Simulation summary

Compound & Space group & Theory & Remark & Result & experiment \\
\hline
orthorhombic YbCl$_2$ (ytterbium dichloride) & No. 61 & HSEsol & - & formation energy -2.55 eV/atom & formation enthalpy = -181.8 kcal/mol (298 K, second-law vapor pressure) \\
L12 Mn$_3$Ir & - & B3LYP & - & formation energy -0.40 eV/atom & - \\
B2 TmCd & - & r2SCAN+D4 & - & longitudinal wave velocity v$_l$ 3.43 km s⁻¹; transverse sound speed c$_T$ 1.87 km s⁻¹; Debye temperature θ$_D$ 209 K & - \\
orthorhombic LuNi & No. 62 & vdW-DF3-opt2 & - & formation energy -0.52 eV/atom & formation enthalpy = -95 kJ/mol (give or take 0.023, by high-temperature direct synthesis calorimetry) \\
Na3VB6O13 & P212121 & HSEsol & - & cell volume per atom 10.5 A^3/atom & volume = 10.77 Å³/atom (273 K, diffraction) \\
orthorhombic CsErZnSe$_3$ & No. 63 & BLYP & - & cell volume per atom 33.1 A^3/atom & volume = 29.45 Å³/atom (153 K, diffraction) \\
α-BiB3O6 & C2 & rVV10 & - & unit cell dimension a 7.262 angstrom; b 4.922 angstrom; c lattice constant 6.580 angstrom; interaxial angle β 104.87 degrees & a = 7.12, b = 4.995, c = 6.508 Å (four-circle X-ray diffraction, on the paper's own axes) \\
ScAlO3 perovskite & Pnma & optB88-vdW & - & formation energy -3.59 eV/atom & - \\
cubic barium titanium oxide & No. 221 & MS2 & - & unit cell dimension a 3.988 angstrom & a = 3.996 Å (cubic perovskite) \\
zinc-blende GaSb & F-43m & MS2 & - & G$_{iso}$ 32.6 GPa; isotropic Young's modulus 80.7 GPa; isotropic Poisson's ratio 0.237; elastic tensor component C$_{11}$ 81.6 GPa; elastic tensor component C$_{12}$ 35.9 GPa; elastic tensor component C$_{13}$ 35.9 GPa & shear modulus = 34 GPa (polycrystal, 298 K), Young's modulus = 85 GPa (polycrystal, 298 K), Poisson's ratio = 0.31 (zincblende), C11 = 89.7 GPa (302 K, ultrasonic pulse-echo), C12 = 40.4 GPa (ZnS type, single crystal, adiabatic) \\
orthorhombic Li$_2$GeO$_3$ (lithium metagermanate) & No. 36 & vdW-DF-cx & without LO-TO splitting & top zone-centre optical mode 789 1/cm & - \\
YbVO4 & I41/amd & revPBE & - & magnetic moment per atom 0.17 μB/atom & - \\